Simulation summary

With r2SCAN+rVV10, we obtain for C10H10Cl6N2O2U [P-1] a mean atomic volume of 14.2 Å^3/atom. In the lab, it shows a volume of 14.89 Å³/atom (293 K, diffraction). With r²SCAN, we obtain for Sr3Cu2Ag4 [C2/m] a mean atomic volume of 25.2 Å^3/atom. With r2SCAN+rVV10, we obtain for K2LiRhCl6 [P-3m1] a mean atomic volume of 23.6 Å^3/atom. With r²SCAN, we obtain for Zn5PdBa2 [#63] a mean atomic volume of 23.1 Å^3/atom. Calculations on Pu2NpF8 [#12] with r2SCAN+U yield a mean atomic volume of 13.9 Å^3/atom. With r2SCAN+U, we obtain for La2U2O7 [Fd-3m] a mean atomic volume of 16.0 Å^3/atom. With r²SCAN, we obtain for AlCa [#139] a mean atomic volume of 25.8 Å^3/atom. With r2SCAN+rVV10, we obtain for Ca6RhSb2 [P-62m] a mean atomic volume of 29.1 Å^3/atom.